Computed values

Within GGA-PBEsol, orthorhombic CoFeNi<sub>2</sub> (Pmma, No. 51) (+1.6% equibiaxial strain in (001)) is found to have a distance from cobalt to the furthest atom in its first coordination sphere of 2.499 Å and an out-of-plane strain normal to (001) of -0.988 %.
hexagonal Cu<sub>10</sub>HfSr (P6/mmm, No. 191) (-0.75% equibiaxial strain in (10-10)) was studied in SevenNet-l3i5 (machine-learned potential), where its E(ε) − E(0) equals 0.800 meV atom⁻¹ and its mean in-plane stress σ<sub>∥</sub> (positive = tensile) equals -1.199 GPa.
fcc platinum was studied in LDA, where its volume per atom equals 14.9 A^3/atom. Experimentally, Pt (Fm-3m) has a volume of 15.08 Å³/atom (diffraction).
trigonal PbSiSn (P3m1, No. 156) was studied in GGA-PBE, where its E<sub>form</sub> equals 0.26 eV per atom.
monoclinic CoMnO<sub>4</sub>V (C2/m, No. 12) was studied in r²SCAN, where its net spin moment equals 0.29 μ_B/atom.
cubic CoNi<sub>3</sub>Si<sub>8</sub> (Pm-3m, No. 221) (+0.5% equibiaxial strain in (001)) was studied in GGA-PBE, where its E(ε) − E(0) equals 0.442 meV atom⁻¹ and its mean in-plane stress σ<sub>∥</sub> (positive = tensile) equals 1.073 GPa.
tetragonal Cs<sub>3</sub>F<sub>7</sub>Mn (P4/mbm, No. 127) was studied in PBE+U, where its E<sub>form</sub> equals -2.92 eV per atom.
Within LDA, monoclinic PtS<sub>2</sub>Se<sub>2</sub>Sn (C2/m, No. 12) (remark: doubtful: it includes the strain energy of another functional's geometry) is found to have an E<sub>form</sub> of -0.43 eV per atom.